DFT results

crystal; space group; case; method; remark; result; experiment
monoclinic O38TiW18; C2/m, No. 12; -; r2SCAN; -; "ρ_calc 10.43 g/cc; energy relative to the most stable decomposition products 59 meV/atom; atomisation energy per atom 6.60 eV per atom; DOS at the Fermi level 0.16 per eV per atom"; -
orthorhombic AsBi2In2Na2Sb5; Pmn21, No. 31; -; phonons at Γ and the response to a field (r2SCAN); -; "ε_static as supplied to AMSET 18.7; polar phonon effective energy ħω_eff 12 meV"; -
orthorhombic diboron trioxide; Pbca, No. 61; temperature: 300, bands: hse06, carriers: electrons, doping: 19; strained cells' levels (r2SCAN, without spin-orbit coupling); -; deformation potential constant E_1 for electrons 7.7 eV; -
trigonal Mo3S8Te6W4; P-3, No. 147; -; DD-r2SCANH with spin-orbit coupling; -; calculated VBM–CBM gap 1.0 eV; -
Zn2Pt3O8; R3m; -; r2SCAN; -; formation enthalpy -0.9 eV per atom; -
orthorhombic molybdenum hemicarbide; -; -; LDA; -; bulk modulus 330 GPa; bulk modulus = 307 GPa (by high-pressure x-ray diffraction)
Y2MnCo3; R-3m; double counting: fixed, bands: r2scan, kelvin: 600, wavelength: 5000; r2SCAN+DMFT at 600 K with a fixed double counting; -; "calculated paramagnetic-state gap in the dynamical mean-field theory calculation of optical properties 0.0 eV; reflectivity at 5000 nm (DMFT) 83 %; DMFT absorption coefficient at 5000 nm 27.1 per μm; ∫σ_DMFT(ω)dω/∫σ_band(ω)dω for ħω below 0.5 eV 98 %; solar absorptance α_s of a planar surface (DMFT) 36 %; light transmittance τ_v (metal film, thickness 10 nm, DMFT) 21 %"; -
tetragonal BeMoNb4Si2; I4/mcm, No. 140; -; r2SCAN; -; formation enthalpy -0.5 eV per atom; -
NaCl-type thorium nitride (100) surface; -; -; r2SCAN; -; surface energy σ 1.2 J/m^2; -
tetragonal CuHfTa2; P4/nmm, No. 129; -; r2SCAN; -; formation enthalpy 0.0 eV per atom; -
orthorhombic CaO6Pt3 (021) surface; Cmmm, No. 65; -; r2SCAN; -; surface energy σ 1.2 J/m^2; -
rutile-type zirconium(IV) oxide; P42/mnm, No. 136; -; r2SCAN with independent particles and G0W0's gap, at 230 nm; -; "double refraction at 230 nm (if that is longer than the direct-gap wavelength) 0.141; refractive index n at 230 nm (below the direct band gap) 2.42"; -
trigonal CuScTe2 (0001) surface; P3m1, No. 156; -; r2SCAN; may be polar; surface energy σ 0.2 J/m^2; -
monoclinic AlBO5Ti; P21/c, No. 14; -; r2SCAN+U, quasi-harmonic to first order; -; "r2SCAN+U mean linear CTE at 300 K 4.8 ppm/°C; mean linear thermal expansion coefficient from 300 to 1000 K calculated with r2SCAN+U 6.6 ppm/°C; mode-averaged Gruneisen parameter ⟨γ⟩ at T = 300 K calculated with r²SCAN+U 0.98; isochoric thermal pressure coefficient γ_V at 300 K from r2SCAN with a Hubbard U correction 2.72 MPa/K"; -
tetragonal Ge3O4Sc4Zn (001) surface; P-4m2, No. 115; -; PBEsol; -; surface energy σ 1.2 J/m^2; -
tetragonal HfNiTa (101) surface; P4/mbm, No. 127; without spin polarization; r2SCAN; -; surface energy σ 2.4 J/m^2; -
orthorhombic CrMoN4; Pmmn, No. 59; -; r2SCAN; -; "ρ_calc 6.54 g/cc; energy relative to the most stable decomposition products 166 meV/atom; atomisation energy per atom 5.06 eV per atom"; -
NaHf3Pt3CuSn2Sb2; R3m; temperature: 300; Boltzmann equation in PET-MAD, on a structure that the potential relaxed and DFT didn't; -; "mean LTC at 300 K (phonon Boltzmann equation, machine-learned force field) 4.36 W/m·K; maximum directional lattice thermal conductivity κ_lat at T = 300 K (BTE with MLIP force constants) 5.54 W/m·K; MLIP-BTE phonon thermal conductivity at 300 K, minimised over all directions 2.00 W/m·K; κ_L anisotropy (max/min) at 300 K from the phonon BTE with an ML potential 2.77; Tr(κ_L)/3 of the isotope-pure crystal at 300 K from the phonon Boltzmann equation with an ML interatomic potential 4.39 W/m·K; average phonon linewidth-to-frequency ratio at 300 K from the Boltzmann transport equation with a machine-learned interatomic potential 0.91 %"; -
NiAl2O4; Imma; (001) surface; r2SCAN+U; may be polar; surface energy σ 2.0 J/m^2; -
chalcopyrite manganese germanium phosphide; -; -; r2SCAN; -; "ρ_calc 3.82 g/cc; energy relative to the most stable decomposition products 52 meV/atom; atomisation energy per atom 3.75 eV per atom"; -
orthorhombic Ag5B2Ti2; Pmmn, No. 59; -; r2SCAN; -; "ρ_calc 8.42 g/cc; energy relative to the most stable decomposition products 47 meV/atom; atomisation energy per atom 4.36 eV per atom; DOS at the Fermi level 0.36 per eV per atom"; -
hexagonal Ni2SbTe2; P63/mmc, No. 194; -; r2SCAN; -; "modulus of rigidity 18 GPa; modulus of elasticity 48 GPa"; -
AgTcO4; I41/amd; (100) surface; r2SCAN+rVV10; -; valence band maximum below the vacuum level 7.0 eV; -
monoclinic B8V3; C2/m, No. 12; -; PBEsol; -; cell volume per atom 8 Å³/atom; -